FeNb2S6 in Cm, Cm ordering, 67% unlike pairs
functional: PBEsol+DMFT
calculated electronic band gap: 1.0 eV

CPbY3 in Pm-3m, (110) in-plane biaxial strain of +0.8%
functional: LDA
calculated electronic band gap: 0.0 eV

alpha-OPb, shear strain of +4.5% between the [100] and [001] directions
functional: HISS
calculated electronic band gap: 2.2 eV
experiment: OPb (P4/nmm): band gap = 1.94 eV (an indirect gap, at 300 K, by optical absorption, on a single crystal)

C14H14N4O4 in P-1, +4.5% biaxial strain in the (100) plane, other dimensions held
functional: r2SCAN
calculated electronic band gap: 2.0 eV

Co2Ge2U in I4/mmm, (001)-plane biaxial strain: +2.4%, cell clamped out of plane
functional: LDA
calculated electronic band gap: 0.0 eV
experiment: unstrained Co2Ge2U (LT, ThCr2Si2 type, I4/mmm): band gap = 0 eV (a metal, no gap)

N7Ti2W3Zr2 in R3m, at the lattice parameters of Zr2Ti2Cr3N7
functional: HSE06
calculated electronic band gap: 0.0 eV

Co4Ga2MnV in R-3m, R-3m ordering, 50% unlike pairs
functional: PBEsol+DMFT
calculated electronic band gap: 0.0 eV

SnS3 in P21/m, at 1.5 GPa
functional: GW (G0W0 from HSE06)
calculated electronic band gap: 0.8 eV

BiLiO6Sc2 in R3, (0001) in-plane biaxial strain of -0.75%
functional: HISS
calculated electronic band gap: 4.8 eV

AsS in C2/c, pressure: 4.5 GPa
functional: evGW0@r2SCAN
calculated electronic band gap: 1.5 eV
experiment: AsS (P21/c) at ambient pressure: band gap = 2.4 eV (single crystal, photoconductivity threshold)

H6ITl in R-3m
functional: mBEEF
calculated electronic band gap: 0.0 eV

CaGe2P2 in R-3m, (0001) in-plane biaxial strain of +0.8%
functional: HSE06
calculated electronic band gap: 0.0 eV

PtRu in P4/mmm
functional: SCAN+rVV10
calculated electronic band gap: 0.0 eV

GeSe in F-43m
functional: HSEsol
calculated electronic band gap: 0.0 eV
experiment: GeSe (orthorhombic, Pnma): band gap = 1.1 eV (indirect)

Br3V in C2/m, magnetic moments reversed on every other (100) plane
functional: HSE06+D3(BJ)
calculated electronic band gap: 2.4 eV

BiLa2Te2Y in Imm2, -1.2% strain applied along the [001] axis
functional: HSE12
calculated electronic band gap: 0.0 eV

Si2N2O in Cmc21
functional: GW (G0W0 from HSE06)
calculated electronic band gap: 7.5 eV

GaInS3 in Cmc2_1, (010) in-plane biaxial strain of +2.4%
functional: DD-RSH-CAM
calculated electronic band gap: 2.8 eV
experiment: unstrained GaInS3 (P61): band gap = 2.73 eV (imaging spectroscopic ellipsometry)

W3MoO12 in I4mm, +2.4% uniaxial strain along [100]
functional: evGW0@r2SCAN
calculated electronic band gap: 1.1 eV

Mo4Se10Zr in P-3m1
functional: PBEsol+DMFT
calculated electronic band gap: 0.0 eV

CH4N2Se in P4/nmm, pressure: 1 GPa
functional: GW (G0W0 from r2SCAN)
calculated electronic band gap: 6.4 eV

C6H11NO2 in P-1, +1.5% strain applied along the [010] axis
functional: r2SCANh
remark: doubtful: a label or description may not fit the structure that was computed
calculated electronic band gap: 6.3 eV

KNiO6I in P312, +1.2% uniaxial strain along [0001]
functional: vdW-DF-C09
calculated electronic band gap: 1.2 eV

Ag3Ni5 in Cmmm
functional: HSE06
calculated electronic band gap: 0.0 eV